Calculated properties

SCAN run on rhombohedral ordered Sc₀.₇₅Al₀.₂₅N (space group #166), (112̄0)-oriented surface, 4.7 Å film finished: ionization potential (IP) = 3.52 eV
HSE06 hybrid DFT run on rhombohedral TiGaCl₆ (space group #146), free-standing 2D crystal, 2 layers finished: ionization potential (IP) = 7.00 eV
MS2 run on Sb₂SSeTe, free-standing 2D crystal (remark: doubtful) finished: ionization potential (IP) = 5.18 eV
DFT (PBEsol) run on wurtzite InSb (space group P63mc), (11-20) surface, 4.6 Å film finished: ionization potential (IP) = 5.01 eV; vs experimental value: InSb (F-43m): ionisation energy 4.8 eV (sum of gap and electron affinity)
r2SCAN meta-GGA run on hexagonal Al₂CO (space group #187), (112̄0)-oriented surface, 6.9 Å film finished: ionization potential (IP) = 5.38 eV
r²SCAN+rVV10 run on monoclinic ordered WS₁.₅Se₀.₅ (space group #8), free-standing 2D crystal, 5 layers (remark: doubtful: the smearing may have much effect on the result) finished: ionization potential (IP) = 5.70 eV
r2SCAN meta-GGA run on rhombohedral ordered Cd₀.₅Zn₀.₅Se (space group #160), (112̄0)-oriented surface, 6.2 Å film finished: ionization potential (IP) = 5.91 eV
HSE06@PBE run on orthorhombic Zn₂SnO₄ (space group #55), (010)-oriented surface, 4.9 Å film finished: ionization potential (IP) = 7.53 eV; vs experimental value: Zn2SnO4 (Fd-3m): ionisation energy 7.94 eV
HSE06 hybrid DFT run on monoclinic Na₂CoGaO₄ (space group #12), (010)-oriented surface, 5.9 Å film finished: ionization potential (IP) = 5.36 eV
DFT (PBE) run on Al3P2As (space group P3m1), (11-20) surface, 7.9 Å film finished: ionization potential (IP) = 5.60 eV
DFT-LDA run on WS2 (space group P63/mmc), sheet, 2 layers finished: ionization potential (IP) = 5.50 eV; vs experimental value: WS2 (R3m): ionisation energy 5.74 eV (film, 1 layer)
PBE+D3(BJ) run on HfSSe (space group P-3m1), sheet, 3 layers finished: ionization potential (IP) = 5.69 eV
rev-vdW-DF2 run on rhombohedral SnBiSbS₄ (space group #160), free-standing 2D crystal, 1 layer (remark: doubtful) finished: ionization potential (IP) = 6.13 eV
SCAN run on orthorhombic B₃SbAs₂ (space group #44), (010)-oriented surface, 15.7 Å film finished: ionization potential (IP) = 4.86 eV
r2SCAN meta-GGA run on BeZnSnGeP4 (space group I-4), (100) surface, 13.5 Å film finished: ionization potential (IP) = 5.14 eV
HSEsol run on Pb2SeSO6, sheet (remark: doubtful) finished: ionization potential (IP) = 6.72 eV